First-principles data

When TlWOI4 (C2/m) is calculated with r2SCAN+rVV10, the atomic volume is 31 Å³/atom.

We ran DFT-PBEsol on ZnLiPO4 (I-4) (under uniaxial strain of -0.5% in the [100] direction) and found that its lowest q = 0 optical phonon frequency ν_opt (minus sign if imaginary) is 165.6 1/cm, its ⟨ε∞⟩ is 2.751 and its static refractive index n(0) averaged over directions is 1.659.

We ran DFT-r2SCAN on Cs3K3BrCl2I3 (Cm) and found that its density is 3.256 g/cm^3, its average nearest-neighbor distance is 3.404 Å, its cell parameter a is 8.617 Å, its unit-cell parameter b is 14.92 Å, its c-axis length is 8.793 Å and its lattice parameter β (conventional cell) is 109.1 degrees.

When Ga2HgPdLa (I-4m2) is calculated with BEEF-vdW, the formation energy is -0.5 eV/atom.

We ran DFT-HSE06 on CsSbSe2 (R3m) and found that its calculated band-gap energy is 1.0 eV.

Experimentally, CF5NS2 (P-1) has a volume of 15.72 Å³/atom (diffraction). We ran MACE-MPA-0+D3(BJ) (machine-learned potential) on CF5NS2 (P-1) and found that its atomic volume is 15 Å³/atom.

In the lab, unstrained CaFeOS (polar hexagonal layered, CaZnOS type, P63mc) shows a band gap of 1.43 eV (powder, diffuse reflectance UV-visible spectroscopy). When CaFeOS (Cmc21) (on the lattice of CaCoOS) is calculated with DFT-HSE06, the calculated band-gap energy is 2.7 eV.

When Cu2AuSn2 (P3m1) is calculated with DFT-HSE06, the calculated band-gap energy is 0.0 eV.

We ran DFT-PBEsol on HfTa2WO10 (P4mm) and found that its atomic volume is 14 Å³/atom.

When Ca6MgCd3Al2 (I4mm) is calculated with SevenNet-0 (machine-learned potential), the atomic volume is 28 Å³/atom.

When InAl4P5 (I-4) is calculated with DFT (LDA), the atomic volume is 21 Å³/atom.

We ran PET-OMat-S (machine-learned potential) on SnCdAs2 (P-4m2) ((001) in-plane biaxial strain of -1.2%) and found that its atomic volume is 29 Å³/atom.